DFT results

Cu2FeGeS4 (Fmm2), +4.5% shear strain between [010] and [001]; mBJ; largest single-site spin moment (m_max): 3.337 μB [measured: unstrained Cu2FeGeS4 (I-42m): ordered moment = 3.5 μB (for Fe, 4.2 K, powder neutron diffraction)]
westerveldite (AsFe), -1.2% biaxial strain in the (010) plane; WC; largest single-site spin moment (m_max): 1.205 μB [measured: unstrained AsFe (MnP type, Pnma): ordered moment = 0.51 μB (for Fe, double helix)]
S5TaV (Pm), at 1 GPa; LDA (remark: doubtful); largest single-site spin moment (m_max): 0.001 μB
MnSbSe2I (C2/m), spins alternating (001) planes; LDA; largest single-site spin moment (m_max): 4.302 μB; ΔE vs. FM start: -72.27 meV per Mn atom
Li3CoP2O8 (P21/m); PBE+U; largest single-site spin moment (m_max): 3.090 μB
Li2FeO3 (Cmc21), -2% biaxial strain in the (100) plane; LDA+U (remark: doubtful: the cells may differ in a second way, such as a distortion that only some of them made, so their differences needn't come from the stated change); largest single-site spin moment (m_max): 3.330 μB
Cl6Cs2Ru (Fm-3m), +1.5% uniaxial strain along [001]; TPSS; largest single-site spin moment (m_max): 1.285 μB
Ca2MnCr3O9 (P21/m); PBE+U; largest single-site spin moment (m_max): 4.120 μB
MnPbO4 (Cmmm), on the lattice of MnSnO4; HSE; largest single-site spin moment (m_max): 2.978 μB
α-BiFeO3, +3% uniaxial strain along [0001], other dimensions held; HSE03 (remark: not the ground state); largest single-site spin moment (m_max): 4.214 μB [measured: unstrained BiFeO3 (rhombohedrally distorted perovskite, R3c): ordered moment = 4.11 μB (single crystal, for Fe)]
S4SnV, atomically thin sheet, -2% uniaxial strain in its plane, at right angles to a shortest lattice vector; HSE; largest single-site spin moment (m_max): 1.225 μB
Co2P2SiTi3 (Cmcm); GGA-PBE; largest single-site spin moment (m_max): 0.000 μB
O'3-NaNiO2 (C2/m), -3.6% biaxial strain in the (001) plane; r²SCAN; largest single-site spin moment (m_max): 0.822 μB; direction-averaged in-plane stress σip (positive for tension): -13.05 GPa [measured: unstrained NaNiO2 (monoclinic Jahn-Teller distorted layered structure, C2/m): ordered moment = 1 μB (powder, for Ni, neutron diffraction)]
CsFeMo2O8 (P-3m1); SCAN; largest single-site spin moment (m_max): 4.160 μB
BrCrS (Pmmn); rVV10; largest single-site spin moment (m_max): 2.905 μB [measured: ordered moment = 3.09 μB (orthorhombic FeOCl-type, for Cr, 1.8 K, neutron powder diffraction)]
Ba6IrMn5O18 (P3m1); PBE+U; largest single-site spin moment (m_max): 3.990 μB
CsF6MgMn (Imma); r²SCAN; largest single-site spin moment (m_max): 3.730 μB
Na4MgFe3F12 (Im-3m); r²SCAN; largest single-site spin moment (m_max): 3.710 μB
BaMn3O7 (Pmmn); r²SCAN; largest single-site spin moment (m_max): 2.770 μB
Mn2O5Sr2 (Pbam), spins alternating (100) planes; PBEsol+U; largest single-site spin moment (m_max): 3.587 μB; ΔE vs. FM start: 40.60 meV per Mn atom [measured: Mn2O5Sr2 (Pbam): ordered moment = 3.44 μB (for Mn, at 20 K, by neutron diffraction, on a powder)]
Mn3Rh4Si3 (Cmc21); GGA-PBE; largest single-site spin moment (m_max): 3.120 μB
Co3Na4O6 (Cm); r²SCAN; largest single-site spin moment (m_max): 2.670 μB
CrPS4, atomically thin sheet; HSE; largest single-site spin moment (m_max): 2.854 μB
BaFe2O6Ti (R3); GGA-PBEsol; largest single-site spin moment (m_max): 3.614 μB